{"formula": "KAlSb", "sg": "C2/m, No. 12", "xc": "PBEsol", "calculated electronic band gap [eV]": 0.41}
{"formula": "CuAsSe", "sg": "Pnma, No. 62", "xc": "MGGAC", "calculated electronic band gap [eV]": 0.00}
{"formula": "Ge2AsP", "sg": "Aem2, No. 39", "case": "4 + 4 superlattice", "xc": "r2SCAN", "calculated electronic band gap [eV]": 0.00}
{"formula": "NbAs2 (niobium diarsenide)", "sg": "C2/m, No. 12", "lab value": "band gap = 0 eV (a metal, no gap)", "xc": "mBEEF", "calculated electronic band gap [eV]": 0.00}
{"formula": "KCuC2", "sg": "P4_2/mmc, No. 131", "xc": "HSE06", "calculated electronic band gap [eV]": 3.30}
{"formula": "Y2MnRh2", "sg": "Immm", "xc": "PBEsol+DMFT", "calculated electronic band gap [eV]": 0.00}
{"formula": "Lu2H2ClI3", "sg": "P3m1, No. 156", "xc": "MGGAC", "calculated electronic band gap [eV]": 3.90}
{"formula": "BaSrSb4", "sg": "Pm, No. 6", "case": "1 + 1 superlattice", "xc": "PBEsol", "calculated electronic band gap [eV]": 0.00}
{"formula": "ZnIn2GeAs2P2", "sg": "Fmm2, No. 42", "case": "1 + 1 superlattice", "xc": "HSE06", "calculated electronic band gap [eV]": 1.08}
{"formula": "PbZnSeTe", "case": "sheet, two layers, parallel, Se over Zn", "xc": "LDA", "calculated electronic band gap [eV]": 0.81}
{"formula": "CaAu2Sn2", "sg": "C2/m, No. 12", "xc": "r2SCAN", "calculated electronic band gap [eV]": 0.00}
{"formula": "LiCu3", "sg": "I4/mmm, No. 139", "xc": "r2SCAN", "calculated electronic band gap [eV]": 0.00}
{"formula": "NbCuNi", "sg": "Imma, No. 74", "case": "1 + 1 superlattice", "xc": "HSE06", "calculated electronic band gap [eV]": 0.00}
{"formula": "YGaSiGe", "sg": "P4/mmm, No. 123", "case": "2 + 2 superlattice", "xc": "TM", "calculated electronic band gap [eV]": 0.00}
{"formula": "Al2Si2SbP", "sg": "Pc, No. 7", "case": "2 + 2 superlattice", "xc": "HSE06", "calculated electronic band gap [eV]": 1.09}
{"formula": "PbZnSe2", "case": "freestanding sheet, two layers, turned 180°, Se over Se", "xc": "rev-vdW-DF2", "calculated electronic band gap [eV]": 0.00}
{"formula": "CdHgS2", "sg": "R-3m, No. 166", "xc": "PBEsol", "calculated electronic band gap [eV]": 0.00}
{"formula": "tetragonal bismuth oxybromide", "sg": "P4/nmm, No. 129", "lab value": "band gap = 2.75 eV", "xc": "HSEsol", "calculated electronic band gap [eV]": 2.96}
{"formula": "V3Mo3Si2", "sg": "R32, No. 155", "case": "1 + 1 superlattice", "xc": "HSE06", "calculated electronic band gap [eV]": 0.00}
{"formula": "3R-MoSe2", "sg": "R3m", "lab value": "MoSe2 (R3m): optical gap = 1.54 eV (nanostructure, 1 layer, photoluminescence)", "xc": "rSCAN", "calculated electronic band gap [eV]": 0.97}
{"formula": "U2SOTe2", "sg": "P21/m", "case": "2 + 2 superlattice", "xc": "HSE06", "calculated electronic band gap [eV]": 0.19}
{"formula": "Hf2Zr2MnFe3", "sg": "P4mm, No. 99", "case": "2 + 2 superlattice", "xc": "BEEF-vdW", "calculated electronic band gap [eV]": 0.00}
{"formula": "ZrNbC", "sg": "P-3m1, No. 164", "case": "2 + 2 superlattice", "xc": "HSE06", "calculated electronic band gap [eV]": 0.00}
{"formula": "La2Pd4Sb2AsP", "sg": "P-4m2, No. 115", "case": "1 + 1 superlattice", "xc": "PBEsol", "calculated electronic band gap [eV]": 0.00}